Computed values

We ran DFT (PBEsol) on Sc3GaO6 (R3) (-1.5% biaxial strain in the (11-20) plane) (remark: doubtful) and found that its hole mass (harmonic mean over directions) is 1.325 m_e. When W2MoO9 (Cmmm) (+1.2% uniaxial strain along [010]) is calculated with DFT (PBEsol), the energy relative to the unstrained cell is 2.165 meV/atom and the uniaxial stress, positive in tension is 4.177 GPa. In experiments on unstrained Bi2Te3 (tetradymite, R-3m), the electron mass is 0.58 m_e (density-of-states). We ran DFT (PBEsol) on Bi2Te3 (R-3m) (-2.25% biaxial strain in the (0001) plane) and found that its electron effective mass is 0.08 electron masses. When unstrained O2V (P42/mnm) is measured, the volume is 9.77 Å³/atom (diffraction). We ran r2SCAN meta-GGA on tetragonal rutile O$_2$V (-0.5% biaxial strain in the (001) plane) (remark: doubtful) and found that its volume is 10 Å³ per atom. When HfO$_5$W (Amm2) is calculated with HSEsol (remark: doubtful: the step to a band edge, which was taken from another method's bands, may not hold here), the calculated smallest direct gap is 1.156 eV. When BGaNP (P$\bar{6}$m2) (+1% biaxial strain in the (0001) plane) is calculated with PBE+D3(BJ), the volume is 16 Å³ per atom. When PtTe$_4$Ti (P2/m) is calculated with vdW-DF-cx (remark: doubtful: it includes the strain energy of another functional's geometry), the formation energy is -0.4 eV per atom. In the lab, unstrained O3SnSr (Pnma) shows a band gap of 3.93 eV. We ran GW (G0W0 from LDA) on O$_3$SnSr (Pm$\bar{3}$m) (on the lattice of SrTiO3) and found that its calculated band gap is 4.8 eV. In the lab, Pd (Fm-3m) shows a shear modulus of 43 GPa (polycrystal, 298 K, coarse-grained, ultrasonic), a Young's modulus of 121 GPa, a C11 of 234.1 GPa and a C12 of 176.04 GPa (single crystal, 300 K). We ran r2SCAN meta-GGA on Pd (Fm-3m) and found that its density of states within about 0.2 eV of the Fermi level is 2.067 states/eV per atom, its mean Fermi velocity is 2.897 10⁵ m/s, its shear modulus (Hill average) is 41.47 GPa, its Young's modulus (Hill average) is 115.8 GPa, its elastic constant C11 is 215.6 GPa and its elastic constant C12 is 171.9 GPa. When Mg$_3$O$_5$Zn$_2$ (R$\bar{3}$m) is calculated with DFT (PBE), the formation energy is -2.2 eV per atom. We ran revTPSS on CoMoNiSi$_6$ (I4mm) (at 6 GPa) and found that its density of states within about 0.2 eV of the Fermi level is 0.280 states/eV per atom. When FeIn$_2$S$_4$ (Fd$\bar{3}$m) (+3.6% uniaxial strain along [001]) is calculated with DFT (PBEsol), the volume is 21 Å³ per atom. We ran DFT (PBEsol) on CdMnTe2 (Cmmm) (+2% biaxial strain in the (100) plane, other dimensions held) and found that its largest spin moment on one atom is 4.457 μB. We ran MACE-MPA-0 (machine-learned potential) on MgS$_3$Zn$_2$ (Cc) and found that its energy relative to the Imm2 order is -0.129 meV/atom. When Mo4S4SeTe3 (Pm) (+0.5% biaxial strain in the (001) plane) is calculated with r2SCAN+D3(BJ), the volume is 22 Å³ per atom. When MoN$_2$W (P3m1) is calculated with DFT (PBEsol), the volume is 10 Å³ per atom. In experiments on unstrained GaS (P63/mmc), the band gap is 2.5 eV. We ran PBE+D3(BJ) on hexagonal GaS (-2.25% biaxial strain in the (0001) plane, other dimensions held) and found that its calculated band gap is 1.6 eV. We ran vdW-DF-cx on Sc2InAlN4 (P4/mmm) and found that its electron effective mass is 0.29 electron masses. When HfO$_8$Ti$_3$ (Cm) (-1.2% biaxial strain in the (010) plane) is calculated with SevenNet-l3i5+D3(BJ) (machine-learned potential), the volume is 12 Å³ per atom. We ran SCAN on AsPSnZn (R3m) and found that its density of states within about 0.2 eV of the Fermi level is 0.081 states/eV per atom. When Cd$_3$Se$_2$Sn$_2$Te$_3$ (I4mm) (at 2 GPa) is calculated with DFT (PBE), the lattice constant a is 4.263 Å, the lattice constant c is 30.04 Å, the density is 6.785 g/cm³, the mean distance to the nearest neighbour is 2.913 Å and the mean distance from the Cd site to its 6 nearest neighbours is 3.004 Å. When In2Ga3P5 (R3m) is calculated with DFT (PBEsol), the electron effective mass is 0.11 electron masses. As measured, unstrained HfSe2 (CdI2-type layered hexagonal, P-3m1) has a band gap of 1.22 eV (single crystal, 300 K, optical absorption). We ran DFT-LDA on 1T-HfSe$_2$ (P$\bar{3}$m1) (+1.5% biaxial strain in the (0001) plane) (remark: doubtful: the gap is so narrow that the bands may be crossed or inverted) and found that its calculated band gap is 0.1 eV. We ran GFN1-xTB (tight binding) on Ga$_5$InP$_6$ (Cm) (-1.5% biaxial strain in the (001) plane) and found that its volume is 23 Å³ per atom.